DFT results

Within r2SCAN, K2MnSe4 [I-42d] is found to have a volume of 32.0 Å³ per atom. KZnAs [P$\bar{6}$m2, hexagonal] was studied in HSE06, where its volume equals 27.0 Å³ per atom. Experimentally, KZnAs (P63/mmc) has a volume of 26.43 Å³/atom (diffraction). Within BEEF-vdW, Cu$_{2}$SiO$_{4}$ [I4$_{1}$/a, tetragonal] is found to have a volume of 11.9 Å³ per atom. Within r2SCAN, KNbWO$_{6}$ [P3, trigonal] (spin-unpolarized) is found to have a volume of 15.6 Å³ per atom. Ba$_{2}$BiTe [P6$_{3}$/mmc, hexagonal] was studied in r2SCAN+rVV10, where its volume equals 44.1 Å³ per atom. Within PBE, NaBa4Sb3O12 [Im-3m] is found to have a volume of 14.8 Å³ per atom. In experiments on it, the volume is 14.18 Å³/atom (298 K, diffraction). monoclinic RuNiLa₂O₆ [No. 14] was studied in HSE06, where its volume equals 12.3 Å³ per atom. Experimentally, RuNiLa2O6 (P21/c) has a volume of 12.28 Å³/atom (diffraction). Within r2SCANh, Rb$_{2}$PdAu$_{2}$(CN)$_{4}$ [P$\bar{1}$, triclinic] is found to have a volume of 20.5 Å³ per atom. CaLu$_{2}$O$_{4}$ [P2/m, monoclinic] was studied in r2SCANh, where its volume equals 14.9 Å³ per atom. As measured, CaLu2O4 (Pnma) has a volume of 13.29 Å³/atom (diffraction). RbLaEuF$_{6}$ [P$\bar{6}$2c, hexagonal] was studied in r2SCAN, where its volume equals 15.7 Å³ per atom. Within r2SCAN+U+rVV10, Rb$_{2}$MoBr$_{6}$ [P4/mnc, tetragonal] is found to have a volume of 31.9 Å³ per atom. Within r2SCAN, KCrTe2 [Fd-3m] is found to have a volume of 29.2 Å³ per atom. Within r2SCAN+rVV10, Zr$_{2}$ZnN [P6$_{3}$/mmc, hexagonal] is found to have a volume of 16.1 Å³ per atom. Within r2SCAN+U, quadruple perovskite SrCu$_{3}$Fe$_{4}$O$_{12}$ is found to have a volume of 10.1 Å³ per atom. KCu2O2 [Cmcm] was studied in HSE06, where its volume equals 14.5 Å³ per atom. LiPdH$_{3}$ [Pm$\bar{3}$m, cubic] was studied in r2SCAN, where its volume equals 8.4 Å³ per atom.